As measured, unstrained Te (P3221) has a highest zone-centre phonon of 142 cm⁻¹ (Raman). When trigonal Te ((10-10) plane strained biaxially by -1%) is calculated with PBE+D3(BJ) (remark: without LO-TO splitting), the highest Γ-point phonon frequency is 129 cm⁻¹.
We ran DFT (PBEsol) on tetragonal LiBSiSe4 (I-4) (remark: doubtful) and found that its conduction-band effective mass is 0.63 m₀.
When Hf2TiN2O (I4/mmm) is calculated with DFT (PBE), the average DOS within approximately ±0.2 eV of the Fermi level is 0.476 states/eV per atom.
When monoclinic SnGeSi4N8 (Pm) ((001) in-plane biaxial strain of +1%, no out-of-plane cell relaxation) is calculated with HSE06@PBE, the computed electronic band gap is 3.9 eV.